Simulation summary

InAl2N3 in I-4m2 by GGA-PBEsol -> electron band mass 0.21 m_e
antifluorite Li2O, (001) plane strained biaxially by -1% by GGA-PBEsol (remark: doubtful) -> electron band mass 0.50 m_e
wurtzite CdSe in P6_3mc, under an applied pressure of 3 GPa by revPBE -> electron band mass 0.07 m_e [lab value: CdSe (wurtzite, P63mc) at ambient pressure: electron mass 0.13 m_e (300 K)]
NaNCO in R3m, (0001) plane strained biaxially by +0.5% by GGA-PBEsol -> electron band mass 0.65 m_e
TiSiC2 in P3m1, -2% strain applied along the [0001] axis by GLLB-SC -> electron band mass 0.33 m_e
CuAu-ordered InGaP2 in P-4m2, +2% biaxial strain in the (001) plane, other dimensions held by GGA-PBE -> electron band mass 0.07 m_e [lab value: InGaP2 (alloy, F-43m): electron mass 0.092 m_e (film, optically detected cyclotron resonance)]
RbInTe2 in I4/mcm by r2SCAN+rVV10 -> electron band mass 0.29 m_e
tetragonal PbTiO3 in P4mm by vdW-DF2 (remark: doubtful) -> electron band mass 0.84 m_e
rhombohedral GeTe by SCAN -> electron band mass 0.09 m_e
half-Heusler HfNiSi by GGA-PBEsol -> electron band mass 0.60 m_e
sphalerite ZnTe by WC -> electron band mass 0.08 m_e [lab value: electron mass 0.116 m_e (magneto-optical)]
3R-AgInO2, (0001) plane strained biaxially by +0.5% by GGA-PBE (remark: doubtful: the gap is so narrow that the bands may be inverted) -> electron band mass 0.27 m_e
B2NP in P3m1, (0001) biaxial strain, ε∥ = +1.5%, ε⊥ = 0 by DFT-LDA -> electron band mass 0.41 m_e
HfSiC2 in P3m1, -0.8% strain applied along the [1-100] axis by GGA-PBEsol -> electron band mass 0.35 m_e
InB2N2P in I-4m2 by r2SCAN+rVV10 (remark: doubtful: the gap is so narrow that the bands may be inverted) -> electron band mass 0.21 m_e
fluorite-type HgF2 by PBE+SOC -> electron band mass 0.27 m_e